Simulation summary

| Formula | Symmetry | Method | B0 [GPa] | lab value |
|---|---|---|---|---|
| rhombohedral SrGe6 | R-3m, rhombohedral | r²SCAN+rVV10 | 62 | - |
| orthorhombic RuFe2O6 | Pbcn, orthorhombic | r²SCAN+U | 194 | - |
| LiNbO3-type LiOsO3 | R3c | r2SCAN meta-GGA | 172 | - |
| monoclinic K3BSe3 | P21/m, monoclinic | r²SCAN+rVV10 | 16 | - |
| hexagonal Be5WTa3B3 | P-6m2, hexagonal | r2SCAN meta-GGA | 243 | - |
| orthorhombic MnK2O4 | Pnma, orthorhombic | r²SCAN+U | 31 | - |
| tetragonal BeCuO2 | P42/mmc, tetragonal | r²SCAN+U+rVV10 | 198 | - |
| orthorhombic PtPdMn | Pmmm, orthorhombic | r2SCAN meta-GGA | 179 | - |
| monoclinic FeKSe2 | C2/c, monoclinic | r²SCAN+rVV10 | 28 | - |
| orthorhombic Fe2O3 | I212121, orthorhombic | r²SCAN+U | 172 | Fe2O3 (corundum, R-3c): bulk modulus 206.6 GPa |
| monoclinic Re2Si | C2/m, monoclinic | r2SCAN meta-GGA | 317 | - |
| orthorhombic SnPa | Immm, orthorhombic | r²SCAN+rVV10 | 66 | - |
| cubic SnNa3 | Fm-3m, cubic | r2SCAN meta-GGA | 20 | - |
| cubic NiMnAs | F-43m, cubic | r2SCAN meta-GGA | 129 | - |
| gamma-AlNaO2 | - | r²SCAN+rVV10 | 86 | - |
| triclinic RuFe3Ca2Si4 | P1, triclinic | r2SCAN meta-GGA | 104 | - |
| orthorhombic Ni9Fe11Si12 | Amm2, orthorhombic | DFT (PBEsol) | 204 | - |
| tetragonal Mo2Co4ZnLiN8 | P-42m, tetragonal | r2SCAN meta-GGA | 141 | - |
| triclinic ordered Sb2Se0.75S2.25 | P-1, triclinic | r²SCAN+rVV10 | 29 | - |
| monoclinic NiH6C4O6 | P21/c, monoclinic | r²SCAN+U+rVV10 | 16 | - |
| monoclinic RuMnBaH6 | Cc, monoclinic | r2SCAN meta-GGA | 54 | - |
| tetragonal SnAlGaMgAs4 | I-4, tetragonal | r²SCAN+rVV10 | 65 | - |
| 2H-MoS2 | P63/mmc | r²SCAN+rVV10 | 58 | bulk modulus 53.4 GPa (powder, energy-dispersive synchrotron XRD in a diamond anvil cell) |
| tetragonal Mn4SiSe2 | I4/mmm, tetragonal | r2SCAN meta-GGA | 22 | - |
| tetragonal AgPd4Ni4 | I4/mmm, tetragonal | r2SCAN meta-GGA | 179 | - |
| hexagonal Tc3SmB2 | P6/mmm, hexagonal | r2SCAN meta-GGA | 203 | - |
| Sr2NiIrO6 | C2/m | r²SCAN+U | 151 | - |
| tetragonal Ba4P2S | I-42d, tetragonal | r²SCAN+rVV10 | 37 | - |
| tetragonal SnIn2CdSb4 | I-42m, tetragonal | r²SCAN+rVV10 | 45 | - |
| RbTlBr4 | I41/a | r²SCAN+rVV10 | 14 | - |
| tetragonal ZnFeBaAs2 | P4/nmm, tetragonal | r2SCAN meta-GGA | 58 | - |
| tetragonal Ta3O2 | P4/mmm, tetragonal | r2SCAN meta-GGA | 236 | - |